Pb3S2Se (I4/mmm) / PET-MAD-S 1.6 (machine-learned potential) / V/N: 28 Å3/atom
CrLaGe3 (P63/mmc), -3% equibiaxial strain in (0001) / CHGNet 0.3.0 (machine-learned potential) / V/N: 19 Å3/atom [experiment: unstrained CrLaGe3 (P63/mmc): volume = 19.20 Å³/atom (295 K, diffraction)]
TiLa2SnO6 (R-3) / GGA-PBEsol / V/N: 14 Å3/atom
HfZr3O8 (P1) / GGA-PBE / V/N: 12 Å3/atom
selenium (Se) (P3121) / PBE+D3(BJ) / V/N: 24 Å3/atom [experiment: volume = 26.10 Å³/atom (diffraction)]
ordered W0.5Mo0.5PAs (Cm), uniaxially strained by +2% along [001] / GGA-PBEsol / V/N: 16 Å3/atom
Al4ZrC4 (P-3m1), -2% uniaxial strain along [1-100] / GGA-PBE / V/N: 12 Å3/atom
Te (Pmc21) / PET-MAD-S 1.6 (machine-learned potential) (remark: doubtful) / V/N: 32 Å3/atom [experiment: Te (P3121): volume = 33.94 Å³/atom (diffraction)]
ordered Ta0.5Nb0.5Sb (P1), atomic ordering with P1 symmetry / PET-OMat-S+D3(BJ) (machine-learned potential) / V/N: 21 Å3/atom
Cu2ZnSnSe4 (Ama2) / GGA-PBE / V/N: 24 Å3/atom [experiment: Cu2ZnSnSe4 (I-42m): volume = 22.93 Å³/atom (diffraction)]
Ag5AsBr2 (R-3m) / GGA-PBEsol / V/N: 22 Å3/atom
mercuric fluoride (HgF2) (Fm-3m), at 2.5 GPa / PET-MAD-S 1.6+D3(BJ) (machine-learned potential) / V/N: 14 Å3/atom [experiment: HgF2 (Fm-3m) at ambient pressure: volume = 14.17 Å³/atom (diffraction)]
MgNiH2 (P4/mmm), +1% biaxial strain in the (001) plane / PET-OMAD-S (machine-learned potential) / V/N: 8 Å3/atom
AlGa2As3 (P3m1), +0.8% equibiaxial strain in (0001) / r²SCAN / V/N: 23 Å3/atom
ordered SnW0.5Mo0.5Se4 (Imm2), uniaxially strained by -1.2% along [001] / r2SCAN+rVV10 / V/N: 23 Å3/atom
Pb2CoMnY2 (P-4m2) / r²SCAN (remark: doubtful) / V/N: 23 Å3/atom
ordered W0.5Mo0.5SSe (Cm), uniaxially strained by +0.8% along [010] / PBE+D3(BJ) / V/N: 19 Å3/atom
rock-salt SiC (Fm-3m) / LDA / V/N: 8 Å3/atom [experiment: SiC (24-layer polytype, R3m): volume = 10.37 Å³/atom (diffraction)]
Ga3AlN2P2 (Cmm2) / MACE-MPA-0 (machine-learned potential) / V/N: 16 Å3/atom
MnFe2 (I4/mmm), uniaxially strained by -3% along [110] / MEAM (force field) / V/N: 12 Å3/atom
NiPdSi2 (Pmn21), uniaxially strained by +1% along [001] / LDA / V/N: 13 Å3/atom
RuNb3N4 (P3m1), +0.75% equibiaxial strain in (0001) / GGA-PBEsol / V/N: 11 Å3/atom
Sn4Ni3 (C2/m) / r²SCAN / V/N: 18 Å3/atom [experiment: volume = 17.86 Å³/atom (diffraction)]
YScInN3 (C2/m), at 8 GPa / r²SCAN / V/N: 12 Å3/atom
cubic strontium fluoride (Fm-3m), at 8 GPa / PET-MAD-S 1.6 (machine-learned potential) / V/N: 15 Å3/atom [experiment: SrF2 (Fm-3m) at ambient pressure: volume = 15.54 Å³/atom (diffraction)]
A15 triniobium aluminide / r²SCAN / V/N: 17 Å3/atom
GaInZn3O6 (R3m) / LDA / V/N: 11 Å3/atom
1T-SnSSe, -0.5% equibiaxial strain in (0001) / PET-OMAD-S+D3(BJ) (machine-learned potential) / V/N: 22 Å3/atom
PbTiBr6 (P312) / LDA / V/N: 30 Å3/atom
IrRu4 (Cm), uniaxially strained by +1.5% along [010] / GGA-PBEsol / V/N: 14 Å3/atom
ordered Sn0.5Si0.5O2 (P-421m) / r2SCAN+D3(BJ)-ATM / V/N: 10 Å3/atom
2H-tungsten diselenide (P63/mmc), uniaxially strained by -3.6% along [0001] / LDA / V/N: 19 Å3/atom [experiment: unstrained WSe2 (P63/mmc): volume = 20.26 Å³/atom (diffraction)]